We ran GFN1-xTB (tight binding) on 3C-silicon carbide in F-43m (+2% strain applied along the [110] axis) and found that its effective mass of electrons is 0.44 m₀. As measured, unstrained SiC (zincblende, F-43m) has an electron mass of 0.31 m_e.

We ran PBEsol on ScAl2N3 in P3m1 (+3% axial strain along [0001] at fixed cross-section) and found that its avg. NN distance rNN is 1.956 Å, its d_min(N–first shell) is 1.933 Å and its maximum first-shell N–neighbour separation r_max is 2.179 Å.

When body-centered cubic molybdenum ((001) plane strained biaxially by -0.8%) is calculated with PW91, the average volume per atom is 15.7 A^3/atom. As measured, unstrained Mo (Im-3m) has a volume of 15.58 Å³/atom (diffraction).

We ran LDA on zinc-blende indium phosphide (pressurized to 6 GPa) and found that its C44 is 45.07 GPa, its Hill-averaged Poisson ratio is 0.349, its speed of sound (longitudinal, polycrystalline) is 5.180 km/s, its transverse elastic wave velocity in the polycrystal is 2.494 km/s and its Debye temperature ΘD from the average sound velocity is 293.1 K. As measured, InP (F-43m) at ambient pressure has a Poisson's ratio of 0.36, a longitudinal speed of sound of 4.99 km/s and a Debye temperature of 321 K. As measured, InP (cubic ZnS structure, F-43m) at ambient pressure has a C44 of 46 GPa. As measured, InP (zincblende, F-43m) at ambient pressure has a transverse speed of sound of 3.1 km/s (300 K).

When IrCu in Pmmn is calculated with PBEsol (remark: without LO-TO splitting), the top zone-centre optical mode is 228 cm⁻¹.

When SnSi3 in Fmm2 (+1% biaxial strain in the (001) plane, other dimensions held) is calculated with r²SCAN, the E_strain is 2.548 meV/atom and the mean in-plane stress σ∥ (positive = tensile) is 1.626 GPa.

When GeSiC2 in R3m ((0001) plane strained biaxially by +0.8%) is calculated with PBE, the harmonic average of the effective mass of holes over crystal directions is 0.374 m₀, the E_strain is 2.116 meV/atom and the mean in-plane stress σ∥ (positive = tensile) is 3.597 GPa.

When KScTe2 in R-3m is calculated with LDA, the harmonic average of the effective mass of holes over crystal directions is 0.246 m₀, the Voigt–Reuss–Hill shear modulus is 22.84 GPa, the Young's modulus E in the Hill approximation is 56.78 GPa, the C11 is 71.21 GPa and the C12 is 19.42 GPa.

When delafossite ScCuO2 in R-3m is calculated with PBEsol (remark: without LO-TO splitting), the top zone-centre optical mode is 693 cm⁻¹.

When L12 Pt3Zn in Pm-3m is calculated with PBEsol, the average volume per atom is 14.5 A^3/atom. Measurements on it find a volume of 14.75 Å³/atom (diffraction).

When CsCl-type TiOs is calculated with PBEsol, the C44 is 126.5 GPa, the Hill-averaged Poisson ratio is 0.274, the speed of sound (longitudinal, polycrystalline) is 5.793 km/s, the transverse elastic wave velocity in the polycrystal is 3.234 km/s and the Debye temperature ΘD from the average sound velocity is 441.2 K.

We ran PBEsol on copper(I) bromide in P63mc (lattice parameters set to CuCl values) and found that its avg. NN distance rNN is 2.279 Å and its average distance from the Br site to its 4 nearest neighbors is 2.293 Å.